Simulation summary

With HISS, we obtain for Br5RbSn2 (I4/mcm) (on the r2SCAN+rVV10 structure) a calculated band gap of 3.30 eV. As measured, it has an optical gap of 3.2 eV (powder, optical spectroscopy).
Calculations on cubic zinc telluride with r2SCAN+D4 yield a static dielectric constant of 10.3. Experiment gives it a static permittivity of 9.7 (zincblende, 300 K).
With LAK, we obtain for cubic spinel cadmium dichromium tetraoxide a volume of 11.8 Å³ per atom. Experimentally, it has a volume of 11.34 Å³/atom (diffraction).
Calculations on B1 chromium(III) nitride with B3LYP yield an elastic constant C33 of 568 GPa, an elastic constant C44 of 173 GPa and an elastic constant C66 of 173 GPa.
With rVV10, we obtain for zircon-type ytterbium vanadate a lattice constant a of 7.122 Å and a lattice constant c of 6.318 Å. In experiments on YbVO4 (I41/amd), a = 7.034, c = 6.243 Å (tetragonal).
With rVV10, we obtain for BaO8SeV2 (Pnma) a volume of 14.3 Å³ per atom. Experiment gives BaO8SeV2 (Pnma) a volume of 14.02 Å³/atom (296 K, diffraction).
Calculations on gurimite (barium orthovanadate) with optB88-vdW yield a lattice constant a of 5.793 Å and a lattice constant c of 21.374 Å. Experimentally, Ba3V2O8 (R-3m) has a = 5.762, c = 21.29 Å (Sr3(PO4)2 type, single crystal, X-ray diffraction).
With an optimally tuned hybrid with spin-orbit coupling, we obtain for 2H-SnS2 (P-3m1) (on the r2SCAN+rVV10 structure) a calculated least direct gap of 2.94 eV. Measurements on it find a smallest direct gap of 2.88 eV (CdI2 type (C6), direct transition, optical absorption).
Calculations on 3R-zirconium(II) chloride with rVV10 yield a lattice constant a of 3.429 Å and a lattice constant c of 19.326 Å. In the lab, ZrCl2 (R3m) shows a = 3.38 Å (3-layer polytype).
Calculations on Au3Hf (Pmmn) with rev-vdW-DF2 yield a formation energy of -0.51 eV per atom.
Calculations on monoclinic WO2 (P21/c) with PBE yield a net magnetic moment of 0.00 μB per atom.
Calculations on cubic perovskite KMnF3 (Pm-3m) with rVV10 yield a volume of 14.9 Å³ per atom. When KMnF3 (Pm-3m) is measured, the volume is 14.70 Å³/atom (298 K, diffraction).
Calculations on BiCu3S3 (P212121) with B3LYP (remark: the highest of several in any direction) yield a LO phonon at Γ of 328 cm⁻¹.
Calculations on BaLa2In2Se7 (Pbam) with PBE0 yield a calculated least direct gap of 2.25 eV.
With rev-vdW-DF2, we obtain for monoclinic lithium metaborate a calculated least direct gap of 5.58 eV. When it is measured, the optical gap is 7.56 eV (vacuum-UV transmission cutoff).
Calculations on rock-salt NbC (Fm-3m) with r2SCAN+D3 yield a volume of 11.1 Å³ per atom. In experiments on it, the volume is 11.16 Å³/atom (diffraction).
With RPBE, we obtain for FeSO4 (Pnma) a lattice constant a of 8.890 Å, a lattice constant b of 7.107 Å and a lattice constant c of 4.966 Å. Experimentally, FeSO4 (Pnma) has a = 8.704, b = 6.801, c = 4.787 Å (293 K, diffraction, on the paper's own axes).
With r2SCAN, we obtain for HgCr2Se4 (Fd-3m) a volume of 22.7 Å³ per atom.
With r2SCAN-L, we obtain for zinc blende gallium(III) antimonide a volume of 29.1 Å³ per atom.
With AM05, we obtain for GaTi2 (P63/mmc) a lattice constant a of 4.474 Å and a lattice constant c of 5.385 Å. When it is measured, a = 4.51 Å (NiAs type).
With revTPSS, we obtain for monoclinic copper germanium sulphide an elastic constant C33 of 127 GPa, an elastic constant C44 of 25.4 GPa and an elastic constant C66 of 35.0 GPa.
Calculations on orthorhombic perovskite samarium ferrite with PBE yield a formation energy of -2.37 eV per atom. When it is measured, the formation enthalpy is -1355 kJ/mol (298.15 K, solid-state electrochemical cells and DSC).
Calculations on trilithium nitride (P6/mmm) with PBE yield a calculated least direct gap of 1.27 eV.
With PBE0, we obtain for BaCoF4 (Cmc21) a calculated least direct gap of 5.97 eV.